Formula, Space group, Case, Functional, Remark, Result, observed
VNbO4, I-4m2, -, DFT-PBEsol, -, atomic volume 12.0 Å^3/atom, -
CHN5O3, Cc, -, r2SCAN+rVV10, -, atomic volume 10.6 Å^3/atom, "volume 11.22 Å³/atom (173 K, diffraction)"
Li2CP2, I4/mmm, -, TPSS, -, computed minimum vertical band gap 1.016 eV, -
Cu3Ag2Co2, R3m, at a pressure of 6 GPa, DFT-r2SCAN, -, total magnetic moment per atom 0.52 Bohr magnetons per atom, -
Sc3Au2In, P4/mmm, -, PET-OMat-S (machine-learned potential), without LO-TO splitting, top zone-centre optical mode 222 cm⁻¹, -
AgBC4As4, P-43m, -, DFT-HSE06, -, atomic volume 31.2 Å^3/atom, -
C40H60N2O6, P-1, at 4 GPa, r2SCAN+D3(BJ), doubtful: the cell isn't fully relaxed, atomic volume 6.7 Å^3/atom, "C40H60N2O6 (P-1) at ambient pressure: volume 8.25 Å³/atom (120 K, diffraction)"
Ir5Ta4As5, I-4, -, DFT-HSE06, -, computed minimum vertical band gap 1.519 eV, -
Ga6P2AsSb3, P3m1, -, DFT-PBEsol, -, atomic volume 24.7 Å^3/atom, -
cristobalite-type GeO2, P41212, uniaxial [100] strain of -2%, PET-OMAD-S (machine-learned potential), -, atomic volume 14.6 Å^3/atom, unstrained GeO2 (P42/mnm): volume 9.20 Å³/atom (diffraction)
Al2Cu2PtRh, Fmm2, -, PET-OMAD-S (machine-learned potential), without LO-TO splitting, top zone-centre optical mode 384 cm⁻¹, -
Pt2Au, Fd-3m, on the lattice of Pt2Cu, DFT (LDA), -, density of electronic states g(E) within roughly 0.2 eV on either side of the Fermi level 0.502 states/eV per atom, -
AuMgAs, P63/mmc, -, DFT-HSE06, doubtful, density of electronic states g(E) within roughly 0.2 eV on either side of the Fermi level 0.116 states/eV per atom, -
Pd12WMg3, P4/mmm, -, EAM (force field), -, atomic volume 16.0 Å^3/atom, -
SnBaK2I6, R3, -, optB86b-vdW, -, computed bandgap 2.91 eV, -
Mo3Al2C, P4132, -1.5% biaxial strain in the (110) plane, TM, -, density of electronic states g(E) within roughly 0.4 eV on either side of the Fermi level 0.643 states/eV per atom, -